DFT results

Calculations on Ga$_2$SeTe$_2$ [Imm2] (under biaxial strain of +2% in the (001) plane) with r2SCAN yield a lattice parameter along the a axis of 4.230 Å, a b-axis length of 12.46 Å, a cell parameter along the c axis of 5.866 Å, a ρ$_{calc}$ of 5.087 g/cm^3, a mean distance to the closest neighbouring atom of 2.483 Å and a shortest bond length from Te to its first coordination sphere of 2.660 Å.
With r2SCAN, we obtain for Rh3Cu [P4/mmm] a ρ$_{calc}$ of 11.63 g/cm^3, a mean distance to the closest neighbouring atom of 2.632 Å, a lattice parameter along the a axis of 2.696 Å, a cell parameter along the c axis of 7.313 Å and a ⟨d$_{NN}$⟩ (Rh site, 12-fold coordination) of 2.664 Å.
Calculations on TaVWRu intermetallic [P4mm] (-4.5% uniaxial strain parallel to [110]) with r2SCAN+D3(BJ) yield an average volume per atom of 14.7 Å3/atom.
Calculations on scheelite-type yttrium orthovanadate [I4$_1$/a] with PBEsol (remark: without LO-TO splitting) yield a highest optical phonon frequency at Γ of 832 cm⁻¹. In the lab, it shows a highest zone-centre phonon of 829 cm⁻¹ (Raman).
Calculations on NbAl$_5$ intermetallic [Amm2] with HSE06 yield a formation energy of -0.16 eV atom⁻¹.
With EAM (force field), we obtain for Pt$_3$Ni$_2$Au intermetallic [P4/mmm] an average volume per atom of 13.8 Å3/atom.
Calculations on the calcium zinc hafnium oxide CaZnHf$_2$O$_6$ [Imm2] with MS0 yield a formation energy of -3.12 eV atom⁻¹.
With AM05+SOC, we obtain for PtCu$_3$ intermetallic [Pm$\bar{3}$m] a density of states within about 0.2 eV of the Fermi energy of 0.484 states/eV per atom and a mean carrier speed at the Fermi energy of 5.359 10⁵ m/s.
With EAM (force field), we obtain for Zr$_8$Co$_2$NiPt intermetallic [P422] an incompressibility of 128 GPa.
With rVV10, we obtain for LiScNiPb intermetallic [F$\bar{4}$3m] an incompressibility of 80 GPa.
Calculations on Sc$_2$IrNi$_3$ intermetallic [R$\bar{3}$m] with r2SCAN yield a c-axis resistivity–mean free path product of 10.66 10⁻¹⁶ Ω m².
With r2SCAN, we obtain for Cs$_2$F$_2$H$_4$K$_3$Na [C2] (under biaxial strain of +1.5% in the (001) plane) (remark: without LO-TO splitting) a highest optical phonon frequency at Γ of 885 cm⁻¹.
Calculations on HF (hydrogen fluoride) [Cmc2$_1$] (at a pressure of 1 GPa) with HSE06+BSE yield a ground-state direct-exciton binding energy of 2.384 eV, a first bright exciton energy E$_X$ of 8.537 eV and a n$_{BSE}$(589 nm) of 1.365.
Calculations on Ti$_2$NbZn intermetallic [I4/mmm] with r2SCAN+SOC yield a density of states within about 0.2 eV of the Fermi energy of 0.999 states/eV per atom and a mean carrier speed at the Fermi energy of 2.840 10⁵ m/s.
With PBEsol on HSE06 bands with spin–orbit coupling, we obtain for the sodium silver selenide NaAgSe [F$\bar{4}$3m] an orientation-averaged electron mobility at 300 K of 323.6 cm²/(V s).
Calculations on NbNiSn intermetallic [F$\bar{4}$3m] with r2SCAN+rVV10 yield a density of states within about 0.2 eV of the Fermi energy of 1.128 states/eV per atom and a mean carrier speed at the Fermi energy of 2.438 10⁵ m/s.
With PBEsol, we obtain for Ir2Ga3 [P-3m1] (remark: without LO-TO splitting) a highest optical phonon frequency at Γ of 245 cm⁻¹.
With PBEsol, we obtain for the cesium rubidium hafnium bromide CsRbHfBr$_6$ [I$\bar{4}$] a formation energy of -1.81 eV atom⁻¹.
With rev-vdW-DF2, we obtain for S$_4$Se$_4$Sn$_3$Ta [P3m1] a density of states within about 0.4 eV of the Fermi energy of 0.255 states/eV per atom.
With PBEsol, we obtain for MgYCu$_2$ intermetallic [P6$_3$/mmc] a C$_{33}$ of 129.3 GPa, a C$_{44}$ of 35.87 GPa, a polycrystalline Poisson's ratio ν (Hill average) of 0.316, a longitudinal wave velocity of the polycrystalline aggregate of 4.696 km s⁻¹, a speed of sound (shear waves, polycrystal) of 2.435 km s⁻¹ and an elastic-constant Debye temperature T$_D$ of 309.3 K.
With LDA, we obtain for TiGaSi [Cmcm] (-2.4% biaxial strain in the (001) plane) a calculated bandgap of 0.00 eV.
With PBEsol, we obtain for LiPbP [P4/nmm] a formation energy of -0.29 eV atom⁻¹.
With r2SCAN, we obtain for InGa5P6 [P31m] a CBM effective mass of 0.18 m_e.
With MACE-MPA-0 (machine-learned potential), we obtain for Zr$_2$PdAu$_3$Al$_2$ intermetallic [P3m1] a formation energy of -0.64 eV atom⁻¹.
Calculations on SnZrCl6 [R-3] (-0.8% uniaxial strain along [0001]) with SOGGA yield an average volume per atom of 26.9 Å3/atom.
Calculations on Cs2Li3AgCl4I2 [P1] with PBEsol yield an average volume per atom of 31.0 Å3/atom.
Calculations on Rb3Cr3Se2S4 [P1] with MACE-MPA-0 (machine-learned potential) yield a polycrystalline shear modulus in the Voigt-Reuss-Hill approximation of 27.83 GPa, a Hill-averaged Young's modulus of 70.67 GPa, a highest zone-center phonon frequency of the computed cell of 294.0 cm⁻¹, a RbCrSe$_2$–RbCrS$_2$ mixing energy (R3m endmembers as reference) of 9.076 meV per atom, a polycrystalline Poisson's ratio ν (Hill average) of 0.270 and a longitudinal wave velocity of the polycrystalline aggregate of 4.596 km s⁻¹.
Calculations on Ta$_2$CrMn$_2$Fe intermetallic [C2/m] with PBEsol+DMFT yield a maximum long-time d-shell magnetic moment in the paramagnetic phase of 0.879 Bohr magnetons, a highest instantaneous on-site magnetic moment of the d electrons of 2.211 Bohr magnetons and a quasiparticle mass enhancement of 1.711.
With PBEsol, we obtain for the yttrium scandium sulfide YScS$_2$ [P4/mmm] a density of states within about 0.4 eV of the Fermi energy of 0.495 states/eV per atom, a polycrystalline shear modulus in the Voigt-Reuss-Hill approximation of 51.49 GPa, a Hill-averaged Young's modulus of 132.8 GPa, a highest zone-center phonon frequency of the computed cell of 343.6 cm⁻¹, an YS–ScS mixing energy (Fm$\bar{3}$m endmembers as reference) of 39.66 meV per atom and a polycrystalline Poisson's ratio ν (Hill average) of 0.289.
With PBEsol, we obtain for the ruthenium arsenide RuAs$_4$ [P$\bar{1}$] an average volume per atom of 18.7 Å3/atom.
With rev-vdW-DF2, we obtain for Nb7Pt [P4/mmm] an average volume per atom of 17.7 Å3/atom.
With PBEsol, we obtain for MgZnSi2Sb3P [#1] (ε_[001] = +0.8%, uniaxial) a strain energy of 0.398 meV per atom and a longitudinal stress in uniaxial tension (+) or compression (−) of 0.615 GPa.